Compound  Space group  Case  Functional  Remark  Result  lab value
BaV2O6·H2O  P212121  -  PBE0  -  calculated Eg^dir 5.73 eV  -
monoclinic YK3F6  -  -  BEEF-vdW  -  heat of formation -3.50 eV/atom  -
ZnAs  Pbca  -  HSE06+D3  -  heat of formation -0.18 eV/atom  -
rock-salt RbI  -  -  DFT-HSE06  -  volume per atom 51.8 A^3/atom  volume 49.21 Å³/atom (diffraction)
Th2S3  Pnma  -  OFR2  -  length of lattice vector a 10.798 Å; unit-cell parameter b 3.903 Å; c lattice constant 10.811 Å  a = 10.99, b = 3.96, c = 10.85 Å (diffraction, on the paper's own axes)
ZnErCsSe3  Cmcm  -  r²SCANh  4f levels left out  calculated Eg^dir 3.25 eV  optical gap 2.56 eV (for the face normal to the 10.9 Å axis, at an unstated temperature, by optical absorption, on a single crystal)
LuNaS2  R-3m  -  OFR2  -  heat of formation -1.95 eV/atom  -
B20 CoSi  -  -  optB88-vdW  -  modulus of elasticity in shear (isotropic) 107 GPa; tensile modulus (isotropic) 274 GPa; aggregate Poisson's ratio 0.281; elastic constant C11 340 GPa; elastic constant C12 143 GPa; elastic constant C13 143 GPa  C11 354.3 GPa (single crystal, 6.5 K, sound velocities), C12 131.3 GPa (single crystal, 300 K)
H-phase Ti2CS  -  -  r²SCAN+D4  -  modulus of elasticity in shear (isotropic) 144 GPa; tensile modulus (isotropic) 346 GPa; aggregate Poisson's ratio 0.200; elastic constant C11 358 GPa; elastic constant C12 103 GPa; elastic constant C13 106 GPa  shear modulus 125 GPa (211 MAX phase), Young's modulus 290 GPa (211 MAX phase), Poisson's ratio 0.16 (211 MAX phase)
Ti2AlN  P63/mmc  -  B3LYP  -  modulus of elasticity in shear (isotropic) 121 GPa; tensile modulus (isotropic) 290 GPa; aggregate Poisson's ratio 0.203; elastic constant C11 327 GPa; elastic constant C12 75.7 GPa; elastic constant C13 91.5 GPa  shear modulus 112 GPa (ultrasonic pulse echo), Young's modulus 277 GPa (211 MAX phase), Poisson's ratio 0.18 (MAX phase, hexagonal)
RuGa2  Fddd  -  revTPSS  -  heat of formation -0.50 eV/atom  formation enthalpy -123 kJ/mol (give or take 0.017, by direct synthesis calorimetry)
Tl6SeI4  P4/mnc  -  r²SCAN+D3  -  calculated band gap 1.78 eV  band gap 1.86 eV
In3CuK2Se6  C2/c  -  HSE06+D3  it relaxed far from the starting structure  volume per atom 27.6 A^3/atom  volume 28.88 Å³/atom (293 K, diffraction)
ZnTmCsTe3  Cmcm  -  revTPSS  -  length of lattice vector a 4.344 Å; unit-cell parameter b 17.195 Å; c lattice constant 11.477 Å  a = 4.347, b = 16.712, c = 11.516 Å (153 K, diffraction, on the paper's own axes)
Ba6Al4B14O33  P-1  -  SCAN  -  heat of formation -2.99 eV/atom  -
P-phase NaNbO3  Pbcm  on the r2SCAN structure  PBEsol with ACBN0's U's  -  calculated band gap 3.92 eV  band gap 3.48 eV
FeTbO3  Pnma  -  r²SCAN0  4f levels left out  calculated band gap 5.12 eV  -
perovskite FeDyO3  -  -  PBE0  4f moments left out  site-resolved spin magnetic moment of Fe 3.98 Bohr magnetons  -
3C-SiC  -  -  BEEF-vdW  -  bulk modulus B 212 GPa  bulk modulus 227 GPa (3C, Raman)
cyclohexasulfur (S)  -  -  r²SCAN0  -  calculated band gap 4.17 eV  S (Fddd): band gap 2.65 eV (298 K)
ReK2H9  P-62m  -  RPBE  -  heat of formation -0.20 eV/atom  -
scheelite-type CaMoO4  I41/a  -  DFT-HSE06  -  elastic constant C33 120 GPa; elastic constant C44 33.8 GPa; elastic constant C66 42.1 GPa  C33 126.5 GPa (tetragonal, single crystal, 298 K), C44 36.8 GPa (powellite, single crystal, 298 K), C66 45 GPa (tetragonal 4/m, single crystal)
Heusler AlHfNi2  -  -  MS2  -  heat of formation -0.59 eV/atom  formation enthalpy -232.8 kJ/mol (high-temperature direct synthesis calorimetry)
Ag2KPS4  I-42m  -  optB86b-vdW  -  heat of formation -0.51 eV/atom  -
Fe2BP3O12  P63/m  -  revPBE+D3  D3 may have made this false  length of lattice vector a 8.045 Å; c lattice constant 7.538 Å  a = 8.035, c = 7.416 Å (hexagonal, single crystal)
Ti5Ge3  P63/mcm  -  r²SCAN+D3  -  length of lattice vector a 7.505 Å; c lattice constant 5.155 Å  a = 7.537, c = 5.223 Å (diffraction)
MoPt  Pmma  -  DFT-r2SCAN  -  volume per atom 15.2 A^3/atom  -
tarapacaite (CrK2O4)  -  -  vdW-DF2  without LO-TO splitting  highest Γ-point phonon frequency 904 cm-1  -
Ca2Ge  Pnma  -  DFT-HSE06  -  length of lattice vector a 7.706 Å; unit-cell parameter b 4.841 Å; c lattice constant 9.070 Å  a = 7.734, b = 4.834, c = 9.069 Å (diffraction, on the paper's own axes)
Cs2Sb  Pnma  on the r2SCAN+rVV10 structure  PBEsol with ACBN0's U's  with no U on a p shell  calculated band gap 0.30 eV  -
ZrSe3  P21/m  -  r²SCAN+D4  -  calculated band gap 0.70 eV  optical gap 1.1 eV (for indirect transitions, at room temperature, from a Tauc plot of absorption, on a single crystal)
rock-salt SnTe  Fm-3m  -  BLYP  -  volume per atom 35.9 A^3/atom  volume 31.55 Å³/atom (diffraction)